DFT results

compound & space group & lab value & method & remark & result \\
\hline
Co$_{3}$Al$_{2}$Si$_{3}$O$_{12}$ garnet & - & a = 11.46 Å (diffraction) & BEEF-vdW & - & lattice parameter a 11.594 Å \\
rock salt cesium hydride & - & volume 32.40 Å³/atom (diffraction) & r2SCAN+rVV10, at 300 K with vibrations & - & atomic volume 32.7 Å3/atom \\
defect chalcopyrite mercury thiogallate & - & - & RPBE & - & E$_{form}$ -0.47 eV per atom \\
SrBi2Nb2O9 & Cmc21 & volume 13.53 Å³/atom (diffraction) & BEEF-vdW & - & atomic volume 14.6 Å3/atom \\
D023 HfAl3 & I4/mmm & - & PET-OMat (a learned potential that was trained on PBE), at its own relaxed structure and not DFT's & - & atomic volume 17.2 Å3/atom \\
skutterudite PrRu4P12 & - & - & HSEsol & 4f moments left out & magnetic moment per atom 0.00 μ_B/atom \\
γ'-molybdenum monocarbide & P6$_{3}$/mmc & a = 2.932, c = 10.97 Å (γ', TiAs type, 298 K) & HSE06+D3 & - & lattice parameter a 2.974 Å; lattice constant c 10.409 Å \\
A15 trimolybdenum silicide & - & volume 14.64 Å³/atom (diffraction) & OFR2 & - & atomic volume 14.4 Å3/atom \\